Computed values

In experiments on unstrained Ba2CaIrO6 (Fm-3m), the volume is 14.63 Å³/atom (298 K, diffraction). PET-OMat-S (machine-learned potential) predicts that double perovskite Ba2CaIrO6 (uniaxial [001] strain of +0.8%) (remark: not the ground state) has a volume of 15.2 Å³ per atom. Experimentally, TiAg (P4/mmm) has a volume of 17.17 Å³/atom (diffraction). MACE-MPA-0 (machine-learned potential) gives TiAg (space group #221) a volume of 17.8 Å³ per atom. LDA predicts that NaBiS2 (space group #123) (under 1 GPa) has a volume of 21.7 Å³ per atom. PBEsol gives Pb2HfNbO6 (space group #123) (uniaxial [001] strain of -0.5%) a volume of 13.6 Å³ per atom. vdW-DF2 gives SnHgS2 (space group #187) a volume of 33.7 Å³ per atom. Measurements on WO3 (P6/mmm) find a volume of 14.99 Å³/atom (diffraction). SevenNet-0 (machine-learned potential) predicts that hexagonal WO3 (space group #191) has a volume of 15.7 Å³ per atom. PBE gives Sb4Ga3BN8 (space group #6) a volume of 15.4 Å³ per atom. MACE-MPA-0 (machine-learned potential) gives ordered Mg0.25Zn0.75O (space group #8) (+2.4% (100) biaxial strain) a volume of 12.6 Å³ per atom.